Rh2FeSn in Fm-3m, (221) surface; r2SCAN; work function 4.32 eV
β-TaON in P2_1/c; DD-r2SCANH with spin-orbit coupling; computed band gap Eg 3.22 eV [expt.: band gap 2.4 eV (powder, diffuse reflectance)]
Ca25Mg7O32 in Fmmm; r2SCAN0; D_calc 3.44 g/cm³
Ni6O7 in R-3; r2SCAN; weighted surface energy of the Wulff shape 1.05 J m-2; flatness of the minimum-surface-energy crystal shape 1.03; particle elongation (Gibbs–Wulff construction) 1; E_f of a 5 nm nanoparticle -1.001 eV atom⁻¹
Cu2Al2Te3S in C2; r2SCAN+rVV10; D_calc 5.04 g/cm³; formation energy with respect to competing phases 33 meV/atom; E_coh 3.80 eV atom⁻¹
SrPd2Pt3 in P6/mmm; PBEsol; compression modulus 166 GPa
CaHg7Zn24Se32 in Cm; HSEsol; computed band gap Eg 1.71 eV
Hf2Zr2O in P4/mmm, F_i center; LDA; binding energy Eb of one inserted F atom 3.69 eV; lattice volume expansion due to a single fluorine interstitial 3.9 Å3; net cell magnetic moment change ΔM for one added F atom 0.00 μ_B
Ti2TaWB4 in Pmm2; r2SCAN; net magnetic moment μ 0.00 μB/atom
L11 PdPt, (01-12) surface; r2SCAN; work function 5.46 eV
Na2AgF4 in P2_1/c; r2SCAN (remark: the magnetic order is undecided); net magnetic moment μ 0.14 μB/atom
Cs2TcI4Cl2 in I4/mmm; r2SCAN+rVV10; D_calc 4.59 g/cm³; formation energy with respect to competing phases 23 meV/atom; E_coh 3.09 eV atom⁻¹
InAl2As3 in Cc, Li_In center; the study of a defect (r2SCAN+rVV10, against HSE06's band edges); defect formation energy at mid-gap under the most favorable growth conditions 0.97 eV; defect formation energy at mid-gap on the lowest-energy site under the most favorable growth conditions 0.97 eV
Nb4O5 in Cmmm; r2SCAN; net magnetic moment μ 0.00 μB/atom
L12 Ni3Ge, (111) surface, spin polarization neglected; PBEsol; work function 5.02 eV
Ta2MoSeS5 in Cm; r2SCAN+rVV10; D_calc 6.61 g/cm³; formation energy with respect to competing phases 18 meV/atom; E_coh 5.61 eV atom⁻¹; electronic density of states at the Fermi level N(EF) 0.44 per eV per atom